{"compound": "tetragonal AlTiN₂", "space_group": "P4/mmm", "method": "the RPA on formation and cohesion (on r2SCAN's orbitals)", "cohesive energy by the RPA [eV per atom]": 5.77}
{"compound": "triclinic NaC₆H₃O₄N₂·2H₂O", "space_group": "P1̄", "method": "r2SCAN", "volume [Å³/atom]": 10.1, "observed": "volume = 10.24 Å³/atom (295 K, diffraction)"}
{"compound": "spinel Cu2GeO4", "space_group": "I41/amd", "system": "(110) surface", "method": "r2SCAN", "ionization energy [eV]": 6.87}
{"compound": "rhombohedral ZnInAsS", "space_group": "R3m", "method": "r2SCAN+rVV10", "energy of formation [eV/atom]": -0.55}